Computed values

crystal	symmetry	system	experiment	functional	volume [Å³ per atom]
CaBe2Si2	C2/m	no spin	-	r2SCAN+rVV10	14.9
Cs2ZnNi3S4	C222, No. 21	-	-	PBEsol	20.2
RbPbBi	Imm2	-	-	r2SCAN+rVV10	37.3
Ti2NH3	P-3m1, No. 164	-	-	r2SCAN	6.8
Ca4Ga3Si5	P-6m2, No. 187	-	-	r2SCAN	21.1
Sr-åkermanite (strontium magnesium disilicate)	-	-	volume = 13.81 Å³/atom (293 K, diffraction)	r2SCAN	13.8
GePBr	P3m1, No. 156	-	-	r2SCAN+rVV10	25.3
ThMo2B6	Immm, No. 71	-	-	r2SCAN	10.6
BiI2Br	Immm, No. 71	-	-	r2SCAN+rVV10	40.0
Cs2SbF7	Fm-3m, No. 225	-	-	r2SCAN	21.0
pyrite-type palladium disulfide	Pa-3, No. 205	-	PdS2 (Pbca): volume = 18.99 Å³/atom (diffraction)	r2SCAN	17.4
Na2(H2O2)2(O2)	C2/m, No. 12	-	-	HSE06	12.5